Calculated properties

| Formula | Symmetry | Method | Remark | Result | observed |
|---|---|---|---|---|---|
| B2 AuTm | - | optB86b-vdW | - | lattice constant a 3.517 Å | a = 3.52 Å (diffraction) |
| wurtzite MgTe | - | AM05 | - | lattice constant a 4.593 Å; lattice constant c 7.425 Å | a = 4.54, c = 7.39 Å (wurtzite, 298 K) |
| CsCl-type OsTi | - | BLYP | - | lattice constant a 3.132 Å | a = 3.081 Å (B2) |
| CsCl-type CsBr | Pm-3m, No. 221 | BEEF-vdW | - | lattice constant a 4.459 Å | a = 4.29 Å (CsCl type) |
| NiSO4 | Cmcm, No. 63 | DFT (PBE) | - | lattice constant a 5.199 Å; lattice constant b 7.970 Å; lattice constant c 6.437 Å | a = 5.155, b = 7.842, c = 6.338 Å (diffraction, on the paper's own axes) |
| rhombohedral Bi | R-3m, No. 166 | PBE0 | - | lattice constant a 4.504 Å; lattice constant c 12.381 Å | a = 4.537, c = 11.837 Å (A7, 293 K) |
| NiLa | Cmcm, No. 63 | hybrid DFT (HSE06) | - | lattice constant a 3.796 Å; lattice constant b 11.061 Å; lattice constant c 4.373 Å | a = 3.907, b = 10.81, c = 4.396 Å (on the paper's own axes) |
| monazite-type SrSeO4 | - | B3LYP | - | lattice constant a 7.000 Å; lattice constant b 7.451 Å; lattice constant c 8.752 Å; cell angle β 126.84 degrees | b = 7.34 Å (single crystal, single-crystal X-ray diffraction, on the paper's own axes) |
| monoclinic double perovskite NbInSr2O6 | - | PBE+D3 | - | lattice constant a 5.736 Å; lattice constant b 5.789 Å; lattice constant c 9.957 Å; cell angle β 125.26 degrees | a = 5.735, b = 5.742 Å (neutron powder diffraction, on the paper's own axes) |
| MnP-type PtGe | Pnma, No. 62 | revTPSS | - | lattice constant a 5.730 Å; lattice constant b 3.693 Å; lattice constant c 6.074 Å | a = 5.732, b = 3.701, c = 6.088 Å (diffraction, on the paper's own axes) |
| orthorhombic YF3 | - | hybrid DFT (HSE06) | - | lattice constant a 6.222 Å; lattice constant b 6.872 Å; lattice constant c 4.628 Å | a = 6.367, b = 6.858, c = 4.393 Å (orthorhombic beta-YF3 type, 293 K, Pnma setting, X-ray diffraction, on the paper's own axes) |
| α-Bi2Te3 | - | vdW-DF2 | - | lattice constant a 4.615 Å; lattice constant c 32.841 Å | a = 4.383, c = 30.487 Å (293 K, maximum-melting composition, slightly Bi-rich) |
| 2H-SnS2 | P-3m1, No. 164 | RPBE | it relaxed far from the starting structure | lattice constant a 3.739 Å; lattice constant c 7.831 Å | a = 3.648, c = 5.899 Å (hexagonal) |
| CdTe | - | r²SCANh | - | lattice constant a 6.554 Å | a = 6.482 Å (zincblende, 298 K) |
| fluorite-type Ga2Au | - | OFR2 | - | lattice constant a 6.072 Å | a = 6.076 Å (C1) |
| zinc blende ZnS | - | vdW-DF2 | - | lattice constant a 5.575 Å | a = 5.41 Å (cubic (c-ZnS)) |
| pyrite-type SiAs2 | - | rVV10 | - | lattice constant a 6.187 Å | a = 6.023 Å (diffraction) |
| In4Se3 | Pnnm, No. 58 | hybrid DFT (HSE06) | - | lattice constant a 12.476 Å; lattice constant b 15.791 Å; lattice constant c 4.102 Å | a = 15.29, b = 12.307, c = 4.081 Å (orthorhombic layered, powder XRD, on the paper's own axes) |
| VCuRb2S4 | Fddd, No. 70 | DFT (LDA) | - | lattice constant a 5.297 Å; lattice constant b 12.882 Å; lattice constant c 22.548 Å | a = 5.448, b = 13.31, c = 23.431 Å (X-ray diffraction, on the paper's own axes) |
| CuSiO3·H2O | R-3 | MS2 | - | lattice constant a 14.610 Å; lattice constant c 7.769 Å | a = 14.597, c = 7.796 Å (diffraction) |
| ZrSiS | P4/nmm, No. 129 | DFT (r2SCAN) | - | lattice constant a 3.553 Å; lattice constant c 8.129 Å | a = 3.544, c = 8.055 Å (tetragonal layered, powder XRD) |
| cubic perovskite MnTlCl3 | Pm-3m, No. 221 | revTPSS | - | lattice constant a 4.990 Å | a = 5.02 Å (G0, cubic perovskite, 330 K) |
| CuBiOSe | P4/nmm, No. 129 | B3LYP | - | lattice constant a 3.973 Å; lattice constant c 9.286 Å | a = 3.927, c = 8.929 Å (ZrCuSiAs type) |
| CaC2-type LuC2 | I4/mmm, No. 139 | revPBE+D3 | - | lattice constant a 3.527 Å; lattice constant c 6.010 Å | a = 3.563, c = 5.964 Å (diffraction) |
| AlH3 | R-3c | PBE0 | - | lattice constant a 4.415 Å; lattice constant c 11.752 Å | a = 4.449, c = 11.804 Å (α) |
| antifluorite SnMg2 | Fm-3m, No. 225 | optB86b-vdW | - | lattice constant a 6.770 Å | a = 6.763 Å (fluorite type) |
| Ba2HgS5 | Pnma | DFT (r2SCAN) | - | lattice constant a 12.289 Å; lattice constant b 8.761 Å; lattice constant c 8.443 Å | a = 12.19, b = 8.677, c = 8.371 Å (293 K, diffraction, on the paper's own axes) |
| L12 Ni3Fe | Pm-3m, No. 221 | r²SCAN0 | - | lattice constant a 3.544 Å | a = 3.552 Å (ordered Cu3Au type) |
| bismuthinite (Bi2S3) | Pnma, No. 62 | DFT (r2SCAN) | - | lattice constant a 11.647 Å; lattice constant c 11.178 Å | a = 11.345, b = 3.994, c = 11.193 Å (diffraction, on the paper's own axes) |
| Ni2TmB2C | I4/mmm, No. 139 | optB88-vdW | - | lattice constant a 3.495 Å; lattice constant c 10.496 Å | a = 3.49, c = 10.628 Å (5 K, 11B-enriched, neutron powder diffraction) |
| LiF | - | DFT (PBE) | - | lattice constant a 4.067 Å | a = 3.99 Å (NaCl type) |
| A15 V3Ga | Pm-3n | optB86b-vdW | - | lattice constant a 4.747 Å | a = 4.82 Å (powder) |